DFT results

YScF6 (space group Pmc21) was studied in r2SCAN, where its volume equals 11.4 Å³/atom. Sc2Fe3Co (space group P4332) was studied in r2SCAN, where its volume equals 14.5 Å³/atom. Ba6Si (space group P21/c) was studied in r2SCAN, where its density equals 3.64 g/cm³, its cohesive energy equals 2.60 eV/atom and its states at Fermi level equals 0.43 per eV per atom. Within r2SCAN, LaCoN (space group P4_2/mmc) is found to have a bulk modulus of 130 GPa. TbInSb2 (space group P3m1) was studied in r2SCAN+rVV10, where its density equals 6.71 g/cm³, its energy above competing phases equals 32 meV/atom and its states at Fermi level equals 0.13 per eV per atom. FeTa3N6 (space group R-3) was studied in r2SCAN+rVV10, where its density equals 10.25 g/cm³, its energy above competing phases equals 62 meV/atom, its cohesive energy equals 6.90 eV/atom and its states at Fermi level equals 0.12 per eV per atom. Within r2SCAN+rVV10, AuGeSe3 (space group C2/m) is found to have a density of 6.41 g/cm³, an energy above competing phases of 73 meV/atom, a cohesive energy of 3.34 eV/atom and a states at Fermi level of 0.19 per eV per atom. Within r2SCAN, V2Cr3Si (space group Cmcm) is found to have a volume of 12.7 Å³/atom. Ti2SnO5 (space group P-3) was studied in r2SCAN+rVV10, where its calculated band gap equals 1.03 eV. CaCo4O8 (space group F-43m) (no spin) was studied in r2SCAN, where its volume equals 10.6 Å³/atom. Ca4P2Se (space group Pbam) was studied in r2SCAN, where its density equals 2.65 g/cm³, its energy above competing phases equals 103 meV/atom and its cohesive energy equals 4.03 eV/atom. CuNi9O10 (space group P-1) was studied in HSE06, where its formation energy equals -1.38 eV/atom. Within r2SCAN+rVV10, CuMg3SbF5 (space group P21) is found to have a volume of 13.3 Å³/atom. Cu2MoO5 (space group C2/c) was studied in r2SCAN, where its magnetic moment equals 0.00 μB/atom. YGaO2 (space group R-3m) was studied in r2SCAN, where its density equals 5.13 g/cm³, its energy above competing phases equals 117 meV/atom, its cohesive energy equals 5.92 eV/atom and its states at Fermi level equals 0.08 per eV per atom. LaMoGa (space group Pmmn) was studied in r2SCAN (remark: the magnetic order is undecided), where its largest atomic moment equals 0.10 μB, its magnetisation equals 0.01 T and its size of the spin polarisation at Fermi level equals 18 %. Au3HSe2O8 (space group C2/m) was studied in r2SCAN, where its shear modulus equals 14 GPa and its Young's modulus equals 35 GPa. Within r2SCAN, Sr2GaSnN3 (space group P2_1/c) is found to have a volume of 16.4 Å³/atom. Within r2SCAN, Nb5Si2 (space group C2/m) is found to have a formation energy of -0.29 eV/atom. Within r2SCAN, Li2BON (space group Pmmn) is found to have a formation energy of -1.57 eV/atom. ErNi2ScO5 (space group P-1) was studied in HSE06 (remark: 4f levels left out), where its calculated band gap equals 4.81 eV. Measurements on DyVO4 (I41/amd) find a volume of 13.34 Å³/atom (diffraction). Within r2SCAN, DyVO4 (space group Cmc2_1) is found to have a volume of 11.4 Å³/atom. SrMoSiO6 (space group C2/m) was studied in r2SCAN, where its magnetic moment equals 0.00 μB/atom. Cr6C (space group P2_1/m) was studied in r2SCAN, where its largest atomic moment equals 2.73 μB, its magnetisation equals 0.00 T, its size of the spin polarisation at Fermi level equals 0.00 % and its lead of parallel spins over the best other order equals -280 meV per magnetic atom. Within r2SCAN+U, TiGeRuO6 (space group P21/c) is found to have a volume of 10.2 Å³/atom. CuMgOF2 (space group P1) was studied in r2SCAN, where its largest atomic moment equals 0.62 μB, its magnetisation equals 0.00 T and its size of the spin polarisation at Fermi level equals 32 %. Within derived from DFT (r2SCAN), Cs5Li3Al6TiF30 (space group Cm) (start: r²SCAN) is found to have a band gap of the r2SCAN run from which G0W0 starts of 4.92 eV. BiMoO3 (space group P2_1/c) was studied in r2SCAN+rVV10, where its volume equals 14.8 Å³/atom. Within r2SCAN, LaTiN2 (space group P4/nmm) is found to have a density of 6.21 g/cm³, an energy above competing phases of 56 meV/atom, a cohesive energy of 6.23 eV/atom and a states at Fermi level of 0.33 per eV per atom. Within r2SCAN, Mg5Se3S2 (space group Cmc2_1) is found to have a density of 2.83 g/cm³, an energy above competing phases of 14 meV/atom and a cohesive energy of 3.75 eV/atom. Au2Ga3Al (1 1 1) (space group Pn-3m) was studied in r2SCAN, where its work function equals 4.44 eV. Within r2SCAN+rVV10, Bi2O(SeO3)Se (space group P2_1) is found to have a formation energy of -0.98 eV/atom.